At the LDA level, Pb$_{2}$Zn$_{3}$Te$_{5}$ (R3m) (P = 3 GPa) shows a calculated direct band gap of 0.919 eV. According to HSE06, Cd$_{2}$Sn$_{2}$AsSb$_{3}$ (C2) (ε$_{biax}$ = -2.25% in the (100) plane) has a calculated direct band gap of 0.194 eV. According to GAM, MgZn$_{4}$SSe$_{4}$ (I$\bar{4}$m2) has a calculated direct band gap of 1.602 eV. According to HSE06, Li$_{2}$CaGeSe$_{4}$ (I$\bar{4}$2m) (constrained to the Li$_{2}$PbGeSe$_{4}$ lattice) has a calculated direct band gap of 2.239 eV. At the LDA level, BaBiSe$_{2}$F (P4/nmm) (uniaxially strained by +0.5% along [110]) shows a calculated direct band gap of 0.598 eV. At the HSE06 level, YGeNO$_{2}$ (I2$_{1}$2$_{1}$2$_{1}$) (constrained to the YTiNO$_{2}$ lattice) shows a calculated direct band gap of 2.186 eV and a directional harmonic mean hole mass ⟨1/m$_{h}$*⟩⁻¹ of 1.417 m0. At the HSE06 level, Pb$_{3}$Ge$_{5}$Se$_{2}$Te$_{6}$ (Cm) (uniaxial ε_[100] = +1%, ε$_{⊥}$ = 0) shows a calculated direct band gap of 0.828 eV. According to HSE06, CuGaSeS (P$\bar{4}$) has a calculated direct band gap of 1.780 eV. Measurements on CuGaSeS (I-42d) find a band gap of 2.08 eV (experimental value quoted from Samanta). According to HSE06+D3, C$_{14}$H$_{24}$Ge$_{2}$ (C2/m) (P = 2 GPa) has a calculated direct band gap of 5.645 eV. According to HSE06, In2GaBNP3 (P1) has a calculated direct band gap of 0.779 eV. According to rVV10, C$_{20}$H$_{17}$ClN$_{2}$O$_{4}$ (P1) has a calculated direct band gap of 3.149 eV. According to HSE06, PbBF$_{5}$ (Pmn2$_{1}$) has a calculated direct band gap of 7.169 eV and a median optical transition energy of 11.20 eV. At the HSE06 level, CdH$_{12}$TeO$_{9}$ (R3) (P = 3 GPa) shows a calculated direct band gap of 5.969 eV. At the DD-PBE0 level, Tl$_{2}$ZnF$_{4}$ (I4/mmm) shows a calculated direct band gap of 5.832 eV. According to rVV10, C11H17NO3 (P1) (-0.75% uniaxial strain along [001]) has a calculated direct band gap of 4.264 eV. At the HSE06 level, K2HfHF5 (Amm2) shows a calculated direct band gap of 6.705 eV and a median optical transition energy of 14.03 eV. At the PBEsol level, CdSnBr6 (R-3) shows a calculated direct band gap of 0.950 eV. At the revTPSS level, Ag2CdZn3Ga2S8 (P1) (at 6 GPa) shows a calculated direct band gap of 1.833 eV. At the SCAN0 level, AuRhO$_{2}$ (R$\bar{3}$m) (shear strain of +3.6% between the [1$\bar{1}$00] and [0001] directions) (remark: doubtful) shows a calculated direct band gap of 3.452 eV. At the PBEsol level, Li$_{2}$MgSnS$_{4}$ (Pc) shows a calculated direct band gap of 2.475 eV. According to AM05, CdHgZn$_{3}$Se$_{5}$ (Imm2) has a calculated direct band gap of 0.390 eV. At the rVV10 level, C$_{14}$H$_{4}$Se$_{12}$ (P2$_{1}$) (constrained to the C$_{14}$H$_{4}$S$_{12}$ lattice) shows a calculated direct band gap of 0.812 eV. According to HSE06, CaSnZn2O4 (P2/m) has a calculated direct band gap of 1.624 eV. At the PBEsol level, SnSeTe (I2$_{1}$2$_{1}$2$_{1}$) (constrained to the GeSeTe lattice) shows a calculated direct band gap of 0.773 eV.